Computed values

orthorhombic thallium metavanadate (010) surface (Pbcm), 21.9 Å slab by PBEsol → mean nearest-neighbor separation 1.895 Å, distance between the top and bottom atomic planes of the slab 21.25 Å, shortest interatomic distance 1.607 Å
tetragonal Li5ScN2Te (P4/mmm), neutral point defect Va_Li (10-fold site), pure-element reservoirs, 36-atom supercell by LDA → E_form 2.8 eV
SnCuO2 (P4mm), sheet, 3 layers by PBE+D3(BJ) (remark: doubtful) → workfunction 5.2 eV
ScAlN2 (R3m), neutral F interstitial, 28-atom cell, from the pure elements by LDA → E_form -1.6 eV
wurtzite CdTe (P63mc), (11-20) surface, 7.0 Å film by PBE+D3(BJ) → calculated lowest direct bandgap 1.751 eV; vs experiment: CdTe (P63mc): band gap 1.47 eV (film, UV-Vis absorption)
trigonal MgZn5O6 (10-10) surface (P31m), 4.9 Å slab by PBE+D3(BJ) → E_vac − E_VBM 6.2 eV
orthorhombic TaWS4 (Pmma) by LDA (VWN) → calculated band gap 0.0 eV
trigonal Ga2TeSe (P-3m1), neutral point defect Va_Ga (next to 1 Ga and 3 Te), 32-atom supercell by optB88-vdW (remark: doubtful: the moment doesn't fit the electron count, so bands are partly filled on this k-mesh) → total spin magnetic moment of the cell 0.556 μB, largest on-site spin moment 0.105 μB